Calculated properties

According to DFT-PBEsol, tetragonal potassium cadmium zirconium oxide K2CdZrO4 (space group I-4, tetragonal) has an elastic constant C33 of 32.53 GPa, an elastic constant C44 of 19.79 GPa, a Poisson's ratio (Voigt–Reuss–Hill average) of 0.365, a longitudinal sound speed in the polycrystalline material of 3.737 km/s, a polycrystalline shear wave velocity of 1.721 km/s and an elastic Debye temperature θD of 218.0 K.
At the DFT (r2SCAN) level, Al6PAs5 (space group C222) shows an E_form of -0.65 eV per atom.
According to DFT (r2SCAN), tetragonal potassium indium bromide K3InBr4 (space group I4/mmm, tetragonal) (+3.6% biaxial strain parallel to (001), zero out-of-plane strain) has an average nearest-neighbor distance of 3.310 Å, a shortest In–neighbor distance in the first coordination shell of 3.320 Å and a longest In–neighbour distance in the first coordination sphere of 3.423 Å.
At the r2SCAN+D3(BJ) level, Ta3Pd2Zn (space group P4mm) (on the lattice of Zr3Pd2Zn) shows a DOS near EF (about ±0.2 eV) of 0.682 states/eV per atom.
According to DFT (r2SCAN), CuCrO2 (space group Cmcm) (at 1.5 GPa) has an average volume per atom of 10.7 Å³/atom. Experiment gives CuCrO2 (R-3m) at ambient pressure a volume of 10.91 Å³/atom (diffraction).
According to MACE-MPA-0 (machine-learned potential), tetragonal potassium zinc aluminum oxide KZn2AlO4 (space group I-42m, tetragonal) has an elastic constant C44 of 53.55 GPa, a Poisson's ratio (Voigt–Reuss–Hill average) of 0.313, a longitudinal sound speed in the polycrystalline material of 5.928 km/s, a polycrystalline shear wave velocity of 3.095 km/s and an elastic Debye temperature θD of 437.7 K.
At the PBEsol0+SOC level, CdZn3SiO6 (space group R3m) shows a calculated minimum direct band gap of 2.584 eV.
According to DFT (r2SCAN), SrLuZn2Ga2 (space group P-3m1) has a density ρ of 6.815 g cm⁻³, an average nearest-neighbor distance of 2.764 Å, a cell length a of 4.416 Å, a c lattice constant of 7.688 Å and a mean distance between the lutetium site and the 12 closest atoms of 2.970 Å.